Calculated properties

Task: estimate the PBEsol, at 300 K with vibrations, on the crystal relaxed again in that result for sylvanite (AgAuTe4).
Answer: average volume per atom 27 A^3/atom
When AgAuTe4 (P2/c) is measured, the volume is 27.76 Å³/atom (diffraction).

Q: What does PBE0 give for C15 HfV2 in Fd-3m?
A: The average volume per atom is 17 A^3/atom.
In the lab, it shows a volume of 16.80 Å³/atom (diffraction).

Q: What does rVV10 give for monoclinic HfO2 in P2_1/c?
A: The average volume per atom is 12 A^3/atom.
Experiment gives it a volume of 11.53 Å³/atom (diffraction).

Task: estimate the HSEsol result for h-YMnO3 in P6_3cm.
Answer: average volume per atom 12 A^3/atom
In the lab, it shows a volume of 12.49 Å³/atom (diffraction).

Task: estimate the r²SCAN result for tetragonal ZrO2 in P4_2/nmc.
Answer: average volume per atom 11 A^3/atom
When ZrO2 (P42/nmc) is measured, the volume is 11.13 Å³/atom (diffraction).

Q: What does BEEF-vdW give for cubic CeSn3 in Pm-3m?
A: The average volume per atom is 27 A^3/atom.
Experimentally, it has a volume of 26.14 Å³/atom (diffraction).

Task: estimate the HSE result for orthorhombic ScSI in Pmmn.
Answer: average volume per atom 33 A^3/atom

Task: estimate the vdW-DF2 result for elpasolite Cs2AgSbCl6.
Answer: average volume per atom 33 A^3/atom
As measured, it has a volume of 30.32 Å³/atom (213 K, diffraction).

Task: estimate the BLYP result for monoclinic NaCeP2Se6 in P2_1/c.
Answer: average volume per atom 29 A^3/atom
In the lab, NaCeP2Se6 (P21/c) shows a volume of 25.52 Å³/atom (293 K, diffraction).

Q: What does HSEsol give for orthorhombic BiSeI in Pnma?
A: The average volume per atom is 32 A^3/atom.
Experimentally, BiSeI (Pnma) has a volume of 32.34 Å³/atom (293 K, diffraction).

Q: What does PET-OMat (a learned potential that was trained on PBE), at its own relaxed structure and not DFT's give for FeB-type HfSi in Pnma?
A: The average volume per atom is 17 A^3/atom.
Measurements on it find a volume of 16.97 Å³/atom (diffraction).

Task: estimate the revTPSS result for beta-K2SO4-type Tl2SeO4 (remark: it relaxed far from the starting structure).
Answer: average volume per atom 19 A^3/atom
When Tl2SeO4 (Pnma) is measured, the volume is 18.91 Å³/atom (diffraction).

Task: estimate the r²SCAN result for demicheleite-(Cl) (BiSCl).
Answer: average volume per atom 27 A^3/atom
Experimentally, BiSCl (Pnma) has a volume of 25.33 Å³/atom (diffraction).

Q: What does PBE0 give for orthorhombic MgB4 in Pnma?
A: The average volume per atom is 9 A^3/atom.
Measurements on it find a volume of 9.04 Å³/atom (diffraction).

Q: What does BEEF-vdW give for orthorhombic Sr2Bi2O5 in Pnma?
A: The average volume per atom is 20 A^3/atom.

Q: What does MS2 give for ZnSc2S4 thiospinel?
A: The average volume per atom is 21 A^3/atom.

Task: estimate the HSE result for orthorhombic LaPt in Cmcm.
Answer: average volume per atom 25 A^3/atom

Task: estimate the optB88-vdW result for gaspéite (NiCO3).
Answer: average volume per atom 9 A^3/atom
Experimentally, NiCO3 (R-3c) has a volume of 9.05 Å³/atom (diffraction).

Q: What does revPBE+D3 give for CsH2PO4 in P21/m?
A: The average volume per atom is 15 A^3/atom.
In the lab, it shows a volume of 14.67 Å³/atom (diffraction).

Task: estimate the HSE06+D3 result for TmZn in Pm-3m.
Answer: average volume per atom 21 A^3/atom
As measured, TmZn (Pm-3m) has a volume of 21.70 Å³/atom (diffraction).

Q: What does DFT-LDA give for hexagonal Ce3Al?
A: The average volume per atom is 24 A^3/atom.
As measured, it has a volume of 29.27 Å³/atom (diffraction).

Task: estimate the r2SCANh result for H4B2O4 in P21/c.
Answer: average volume per atom 9 A^3/atom
In experiments on it, the volume is 8.98 Å³/atom (273 K, diffraction).

Task: estimate the rVV10 result for A15 V3Si in Pm-3n.
Answer: average volume per atom 13 A^3/atom
In the lab, it shows a volume of 13.24 Å³/atom (diffraction).

Q: What does optB86b-vdW give for orthorhombic MoBr3 in Pmmn?
A: The average volume per atom is 28 A^3/atom.
As measured, it has a volume of 28.53 Å³/atom (diffraction).